First-principles data

Crystal & Space group & System & experiment & Theory & Remark & Result \\
\hline
ScMoB2 & Amm2 & - & - & PBEsol & - & density of states within about 0.2 eV of the Fermi level 0.375 states/eV per atom; mean Fermi velocity 4.319 10⁵ m/s; shear modulus (Hill average) 171.5 GPa; Young's modulus (Hill average) 404.9 GPa; Poisson's ratio (Hill average) 0.180; longitudinal speed of sound in a polycrystal 8.530 km/s \\
rhombohedral As4 Ga2 In3 Sb1 & R3m, No. 160 & (11-20) surface, 4.2 Å film & - & HISS & - & electron affinity 3.53 eV \\
triclinic F1 Se2 & P1, No. 1 & Cl_Se (site 4 of 4), 6.25% Cl & - & HISS & doubtful & computed widest gap near the Fermi level 1.107 eV \\
PtS2 & Pnnm & - & PtS2 (P-3m1): volume = 18.26 Å³/atom (diffraction) & PBEsol & - & volume 17.5 Å³/atom \\
rhombohedral Bi1 Gd6 O12 & R-3, No. 148 & V_O^{0} (next to 1 Bi), 38-atom cell, from the pure elements & - & HSE06 & doubtful: it includes the strain energy of another functional's geometry & formation energy -0.79 eV \\
hexagonal I7 Ta3 Te1 & P63mc, No. 186 & - & - & HSE06+D3(BJ) & - & computed widest gap near the Fermi level 1.222 eV; computed gap between filled and empty levels 1.222 eV \\
UIr2 & Fd-3m & Zr substituting for U, 1 in 8 & - & HSE06 & doubtful: it includes the strain energy of another functional's geometry & substitution energy 0.14 eV \\
In2 Rh2 Sn1 & - & (10-10)-oriented slab, about 8 Å thick (on the ordered crystal's own axes) & - & PBEsol+DMFT & - & largest lasting moment of a d shell in the paramagnet 0.055 μB; largest instantaneous moment of a d shell 1.139 μB; mass enhancement of the quasiparticles 1.081 \\
chalcopyrite CuBS2 & - & - & optical gap = 3.61 eV (at an unstated temperature, by diffuse reflectance, on a powder) & LDA & - & computed widest gap near the Fermi level 1.670 eV; computed gap between filled and empty levels 1.670 eV \\
Sc3Pt2Ag3 & P31m & - & - & r2SCAN & - & lattice constant a 7.282 Å; lattice constant c 3.284 Å \\
monoclinic Br6 Mg1 Sc2 & C2/m, No. 12 & V_Sc^{0}, 27-atom cell, from the pure elements & - & rVV10 & - & formation energy 0.32 eV \\
tetragonal Ag1 Al1 Se4 Si1 & I-4, No. 82 & - & - & HSE06 & - & elastic constant C44 28.23 GPa; Poisson's ratio (Hill average) 0.262; longitudinal speed of sound in a polycrystal 3.659 km/s; transverse speed of sound in a polycrystal 2.078 km/s; elastic Debye temperature 235.7 K \\
rhombohedral barium hexafluoroplumbate(IV) (BaPbF6) & R-3, No. 148 & (11-20) surface, 11.1 Å film & - & mBEEF & - & computed smallest direct gap 3.836 eV \\
tetragonal BaO2 & I4/mmm & Sc substituting for Ba, 8.33% Sc & - & r2SCAN+D3(BJ) & doubtful & computed widest gap near the Fermi level 2.055 eV \\
AgAl3 & P4/nmm & (100) surface, 10.1 Å film & - & PBEsol & - & density of states within about 0.2 eV of the Fermi level 0.420 states/eV per atom \\
orthorhombic potassium bisulfide (KHS) & Cmcm, No. 63 & P_S, 1 in 8 & - & PBEsol+D3(BJ) & - & net spin moment of the cell 1 μB; largest spin moment on one atom 0.341 μB \\